Computed values

## AsIn2P [P3m1], (11-20) facet, 4.2 Å film
revPBE results
ionization potential (IP): 5.23 eV

## COY2 [R-3m]
DFT-PBE results
remark: doubtful
electronic DOS in a window of about ±0.2 eV centered on the Fermi energy: 0.117 states/eV per atom

## lanthanum chromite [R-3c]
DFT-PBE results
maximum local spin moment: 2.237 μB
measured: LaCrO3 (orthorhombic perovskite, Pnma): ordered moment = 2.5 μB (for Cr, neutron diffraction)

## C2Hf5N3 [R-3m], (100) facet, 8.3 Å film
DFT-PBE results
nearest-neighbor distance averaged over all atoms: 2.139 Å
slab thickness d between the centres of the outermost atoms: 7.376 Å
shortest interatomic distance d_min: 2.001 Å

## W2S3O3 [Fmmm]
DFT-PBEsol results
heat of formation: -1.04 eV/atom

## B2 AlSc, Hf-for-Sc substitution (Hf_Sc), 1 in 16
PET-MAD-S 1.6 (machine-learned potential) results
ΔE_sub: 0.47 eV

## Ti4C3N [R-3m]
DFT-r2SCAN results
electronic DOS in a window of about ±0.4 eV centered on the Fermi energy: 0.198 states/eV per atom

## N5NbTi2Zr2 [Immm]
PET-OMAD-S (machine-learned potential) results
mean atomic volume: 10.6 Å³ per atom

## ThO2 [Fm-3m]
DFT-r2SCAN results
calculated widest band gap in the vicinity of the Fermi level: 4.911 eV
calculated energy gap between occupied and unoccupied states: 4.911 eV
measured: band gap = 5.4 eV (fluorite (cubic), single crystal, spectroscopic ellipsometry)

## HfZr3O8 [Pmm2], neutral Hf-on-Zr antisite (site 1 of 2), 24-atom cell, from the pure elements
DFT (LDA) results
remark: doubtful: it includes the strain energy of another functional's geometry
formation energy: -0.21 eV

## GeSbScTe4 [R3m], Sn-for-Sb substitution (Sn_Sb), 1 in 4
DFT-PBE results
remark: doubtful: it includes the strain energy of another functional's geometry
ΔE_sub: -0.65 eV

## wolframite-type magnesium tungstate, (010) facet, 5.8 Å film
DFT-HSE06 results
electron affinity (EA): 2.88 eV

## zirconium dioxide [P4_2/nmc], (101) facet, 8.8 Å film
DFT-PBEsol results
surface energy per unit area: 1.16 J/m^2
measured: ZrO2 (tetragonal, P42/nmc): mean surface energy = 0.9 J/m² (powder, nanostructure, surface enthalpy, nanocrystalline, area from XRD crystallite size, oxide melt solution calorimetry)

## HfN3Ti2 [I4/mmm], (110) facet, 4.4 Å film
DFT-PBEsol results
remark: doubtful: it includes the strain energy of another functional's geometry
surface energy per unit area: 1.75 J/m^2

## wurtzite aluminum nitride, (10-10) facet, 10.8 Å film
HSE06@PBE results
ionization potential (IP): 6.57 eV
measured: AlN (P63mc): ionisation energy = 9.5 eV (air-exposed epitaxial film, unchanged after sputter and anneal, synchrotron ARUPS)

## zinc-blende indium phosphide [F-43m], (110) facet, 12.6 Å film
PBEsol+D3 results
electron affinity (EA): 4.07 eV
measured: electron affinity = 4.4 eV ((110) face, derived from the photoelectric threshold)

## Al4As5Ga [Imm2], (100) facet, 6.0 Å film
HSE06@PBE results
electron affinity (EA): 4.86 eV

## SiSn [P3m1]
revPBE results
electronic DOS in a window of about ±0.4 eV centered on the Fermi energy: 0.109 states/eV per atom

## ruthenium [Fm-3m], (110) facet, 5.3 Å film
optB86b-vdW results
E_vac − E_F: 4.83 eV
measured: Ru (P63/mmc): work function = 4.5 eV

## molybdenum monocarbide, (10-10)-cut slab, about 8 Å thick, with P for the outermost C
DFT-PBEsol results
electronic DOS in a window of about ±0.2 eV centered on the Fermi energy: 0.661 states/eV per atom

## AsBrZn2 [R3m], (11-20) facet, 10.1 Å film
WC results
remark: doubtful: it includes the strain energy of another functional's geometry
surface energy per unit area: 0.32 J/m^2

## AsGaInP [R3m], Zn-for-Ga substitution (Zn_Ga), 1 in 7
DFT-PBEsol results
ΔE_sub: 0.42 eV

## C3PbSi3Sn [P3m1], two-dimensional (2D) nanosheet, 1 layer
rev-vdW-DF2 results
remark: doubtful
E_vac − E_F: 4.29 eV

## zinc-blende CdSe [F-43m], (110) surface, 6.5 Å film
bond-order (force field) results
surface energy per unit area: 0.75 J/m^2